{"formula": "(100) FeIr2 surface", "sg": "C2/m, monoclinic", "case": "18.6 Å slab", "xc": "HSE12s", "remark": "not the ground state; doubtful: it includes the strain energy of another functional's geometry", "surface energy per unit area [J/m²]": 2.68}
{"formula": "CrAlSe3", "sg": "Cmc2_1, orthorhombic", "xc": "HSE12s", "largest local spin magnetic moment μ_spin [μB]": 3.242}
{"formula": "(010) Au3InSbBi surface", "sg": "P2_1/m, monoclinic", "case": "6.1 Å slab", "xc": "DFT-PBEsol", "remark": "doubtful", "average DOS within approximately ±0.2 eV of the Fermi level [states/eV per atom]": 0.368}
{"formula": "Ni3Si4", "sg": "P-1, triclinic", "case": "neutral vacancy on the Ni sublattice (VNi) (10-fold site), 35-atom supercell", "xc": "DFT-PBEsol", "average DOS within approximately ±0.4 eV of the Fermi level [states/eV per atom]": 0.335}
{"formula": "Mg4AuZn3", "sg": "R-3m, rhombohedral", "case": "Pt-on-Au substitution (PtAu), 1 of 4 replaced", "xc": "r²SCAN+SOC", "average DOS within approximately ±0.4 eV of the Fermi level [states/eV per atom]": 0.289}
{"formula": "LiCrSe2", "case": "thin film exposing the (11-20) face, around 7 Å thick, {110} surface in the parent cubic setting, substitutional Na on the outermost Li sites", "xc": "EV93", "total magnetic moment per atom [μ_B/atom]": 0.75}
{"formula": "alpha-PbO2-type tin dioxide", "sg": "Pbcn, orthorhombic", "xc": "DFT-r2SCAN", "cell volume per atom [Å^3/atom]": 11.9, "observed": "SnO2 (P42/mnm): volume = 11.92 Å³/atom (diffraction)"}
{"formula": "(11-20) Ta4AuSiC2 surface", "sg": "P-6m2, hexagonal", "case": "7.9 Å slab", "xc": "DFT-HSE06", "calculated VBM–CBM gap [eV]": 0.00}